Mn15GeO4F24 in Cm by r2SCAN+U => maximum on-site magnetic moment 4.26 μB, volume magnetization μ_0M 0.00 T, energy by which FM order is favored over the best competing order -23.1 meV per magnetic atom
Ni₄Si (nickel silicide) in Cmmm, #65 by r²SCAN (remark: the magnetic order is undecided) => net spin moment 0.2 Bohr magnetons per atom
Sr3Ge2O7 in I4/mmm, no spin by r²SCAN => volume per atom 12 A^3/atom
Nb3Mo3Al2 in R32, (13-41) surface by r²SCAN => E_surf 2.7 J m-2
CoAs₂O₆ in P3̄1m, #162 by r2SCANh => calculated VBM–CBM gap 3.5 eV
Cs2Te3 in Immm by r2SCAN+rVV10 => E_f -0.9 eV/atom
AuInSe₂ (gold indium selenide) in I4̄2m, #121, (001) surface by r²SCAN => E_surf 0.1 J m-2
Ag₂MgGeSe₄ in I4̄, #82, Se-site As by r2SCAN+rVV10, against HSE06's band edges => trap depth of the deepest defect level, relative to the nearest band edge 0.67 eV, donor depth below E_c 1.36 eV, acceptor transition level of the dopant relative to the valence-band maximum 0.91 eV
Ti₂NbMo₂ intermetallic in R3̄m, #166 by r²SCAN => volumetric mass density 7.68 g/cm³, energy above the convex hull of competing phases -1 meV atom⁻¹, energy of cohesion 5.50 eV/atom, density of states at the Fermi energy 1.05 per eV per atom
ScAl₂B₆ (scandium aluminum boride) in P6/mmm, #191 by r²SCAN => shear modulus μ 149 GPa, modulus of elasticity in tension 358 GPa
CuTaO₃ (copper tantalum oxide) in C2/m, #12, (110) surface by the study of adsorption in HSE06+D4 (starting from r2SCAN's structures) => E_ads of H₂O (HSE06+D4) -0.77 eV, E_ads of NH₃ (HSE06+D4) -1.14 eV, E_ads(H₂O) − E_ads(NH₃) (HSE06+D4) 0.37 eV
Tl₂ZnSiTe₄ in I4̄2m, #121 by HSE => calculated minimum direct band gap 0.88 eV, calculated electronic band gap E_g with SOC included 0.66 eV
CuHg2BS4 in I-42m by r2SCAN+rVV10 => net spin moment 0.0 Bohr magnetons per atom
Y₃ScO₆ (yttrium scandium oxide) in Ia3̄, #206, carriers: electrons by HSE06 with spin-orbit coupling where it matters, at 300 K => conduction-band DOS effective mass from HSE06 0.64 mₑ
Ac₄AsTe₃ in Cmmm, #65 by r2SCAN+rVV10 => B_0 58 GPa
In4Sn3O12 in P-1, interstitial Cl by the study of a defect (r2SCAN, against HSE06's band edges) => defect formation energy for a midgap Fermi level, minimized over the allowed atomic chemical potentials 4.66 eV, interstitial formation energy at mid-gap (elemental reference) 3.46 eV
Gd2Si2O7 in P21/c, interstitial N by r²SCAN => net cell magnetic moment change ΔM for one added N atom 1 μB
Nb₃Te₂ (niobium telluride) in I4/mmm, #139 by optB86b-vdW => volumetric mass density 7.91 g/cm³, energy above the convex hull of competing phases -9 meV atom⁻¹, density of states at the Fermi energy 0.52 per eV per atom
Co₂Al₅ intermetallic in P6₃/mmc, #194, N at an interstitial site by r²SCAN => N–host binding energy for a single guest atom -0.13 eV, lattice volume expansion due to a single nitrogen interstitial 6.4 Å³, net cell magnetic moment change ΔM for one added N atom 0.00 μB
Sr₂RhO₃ (strontium rhodium oxide) in Immm, #71, As at an interstitial site by r²SCAN (remark: may include the filling of a band, with the framework broken) => As–host binding energy for a single guest atom -3.16 eV
TiPtAl intermetallic in P6₃/mmc, #194 by r²SCAN => volumetric mass density 9.76 g/cm³, energy above the convex hull of competing phases 9 meV atom⁻¹, energy of cohesion 5.64 eV/atom, density of states at the Fermi energy 0.48 per eV per atom
sulvanite-type Cu₃NbTe₄ by QSGW => calculated VBM–CBM gap 1.8 eV
Pd₄Ge (palladium germanide) in P1̄, #2, (010) surface by RPBE => electron work function 4.7 eV
Hf5N2 in C2/c, dilute Ca solute by r²SCAN => enthalpy of dissolution per Ca atom 1.77 eV, enthalpy of solution of Ca at saturation 1.77 eV, misfit volume of Ca 5.5 Å³
Ca₃Fe₂O₇ (calcium iron oxide) in Cmc2₁, #36 by r²SCAN => E_f -2.4 eV/atom
Nb₃Pd intermetallic in Cmmm, #65 by r²SCAN => shear modulus μ 60 GPa, modulus of elasticity in tension 163 GPa
Hf₂Ge (hafnium germanide) in I4/mcm, #140, (101) surface by r²SCAN => electron work function 3.5 eV
stannite Cu2ZnSiTe4 in I-42m by DD-RSH-CAM with spin-orbit coupling => calculated VBM–CBM gap 1.0 eV; vs measured: band gap = 1.47 eV (tetragonal)
silica in Cm, #8, O-site N by r2SCAN, against HSE06's band edges => donor depth below E_c 6.27 eV, trap depth of the deepest defect level, relative to the nearest band edge 3.54 eV, acceptor transition level relative to the valence band maximum 3.87 eV, classical capture barrier 1.55 eV, acceptor PL peak energy 2.70 eV
ordered Ba₀.₅Sr₀.₅TiO₃ in I4mm, #107 by HSE => calculated minimum direct band gap 3.34 eV, calculated electronic band gap E_g with SOC included 3.34 eV; vs measured: Ba0.5Sr0.5TiO3 (alloy, Pm-3m): optical gap = 3.2 eV (film, spin-coated at 8000 rpm on Si(100), annealed 850 C, reflectance Tauc plot); Ba0.5Sr0.5TiO3 (alloy, Pm-3m): smallest direct gap = 3.96 eV (film, optical transmittance)
Zr₅RuSb₃ (zirconium ruthenium antimonide) in P6₃/mcm, #193 by GGA-PBEsol => volumetric mass density 8.24 g/cm³, energy above the convex hull of competing phases 75 meV atom⁻¹, density of states at the Fermi energy 1.02 per eV per atom
AgCuZnSiTeS₃ in P1, #1 by r²SCAN => shear modulus μ 25 GPa, modulus of elasticity in tension 68 GPa